Simulation summary

compound & space group & functional & atomic volume [Å^3/atom] & observed \\
\hline
NaBO2 & R-3c & r2SCAN & 11 & volume = 11.08 Å³/atom (diffraction) \\
tetragonal ZnBeGe$_2$N$_4$ & I$\bar{4}$ & r2SCAN+rVV10 & 10 & - \\
cubic Ag$_2$O & Pn$\bar{3}$m & r2SCAN & 18 & volume = 17.98 Å³/atom (diffraction) \\
orthorhombic LuCo$_3$NiB & Cmmm & r2SCAN+rVV10 & 12 & - \\
tetragonal ScPdAg$_2$ & I4/mmm & r2SCAN & 17 & - \\
orthorhombic YFe$_2$GaC & Cmcm & r2SCAN & 14 & - \\
orthorhombic SrPdCd$_4$ & Cmcm & r2SCAN & 24 & - \\
cubic Co$_4$Ga$_3$Ge & Im$\bar{3}$m & r2SCAN & 12 & - \\
triclinic PbHg$_3$Cd$_8$S$_{12}$ & P1 & HSEsol & 25 & - \\
monoclinic Au$_3$F$_8$ & P2$_1$/c & r2SCAN+D4 & 14 & volume = 14.71 Å³/atom (diffraction) \\
kermesite (Sb$_2$OS$_2$) & - & r2SCAN+D4 & 22 & volume = 21.36 Å³/atom (diffraction) \\
Ba(SCN)2 & C2/c & r2SCAN & 22 & volume = 21.29 Å³/atom (diffraction) \\
Mg4Nb2O9 & P-3c1 & HSE06 & 11 & volume = 10.79 Å³/atom (diffraction) \\
Sr2SnBi2 & Immm & r2SCAN & 35 & - \\
orthorhombic Zr$_3$CuN & Cmcm & r2SCAN & 17 & - \\
trigonal Ca$_6$N$_3$HI$_2$ & P$\bar{3}$m1 & HSE06 & 20 & - \\